Computed values

compound & space group & functional & volume [Å³ per atom] & measured \\
\hline
SiSe$_{2}$ (silicon(IV) selenide) & P2$_{1}$/c & HSE06+D3 & 25.0 & SiSe2 (Ibam): volume 28.25 Å³/atom (diffraction) \\
Ga$_{3}$AlO$_{6}$ & R$\bar{3}$ & r²SCAN & 9.3 & - \\
SrLaCoCuGe$_{2}$N$_{2}$ & Pmm2 & GGA-PBEsol & 15.9 & - \\
IrGe$_{2}$ & Cmce & r²SCAN & 16.4 & - \\
Cd$_{2}$ZnSe$_{3}$ & Imm2 & r²SCAN+rVV10 & 26.2 & - \\
AgIrO$_{3}$ & Pmma & r²SCAN & 12.2 & - \\
Mg2HfZr4TiN8 & C2/m & r²SCAN & 11.3 & - \\
PbPd$_{7}$BrF$_{15}$ & R3 & r²SCAN0 & 13.8 & - \\
SiTe$_{2}$ (silicon ditelluride) & I$\bar{4}$2d & r²SCAN & 69.0 & - \\
Sc6Mg6ReAu11Sn12 & Pm & GGA-PBEsol & 22.1 & - \\
Sr$_{3}$VO$_{5}$ & P4/ncc & r²SCAN & 15.5 & - \\
Cs$_{4}$RbBiNbO$_{3}$ & Cmc2$_{1}$ & r²SCAN+rVV10 & 39.0 & - \\
SrZr$_{4}$N$_{6}$ & Cmcm & r²SCAN & 13.4 & - \\
Cs2RbPd3In5 & P-3m1 & r²SCAN+rVV10 & 38.9 & - \\
Au$_{2}$Al$_{3}$Sn & R$\bar{3}$m & r²SCAN & 19.9 & - \\
Ba$_{4}$Ce$_{3}$O$_{9}$(O$_{2}$) & P$\bar{1}$ & r²SCAN & 17.3 & - \\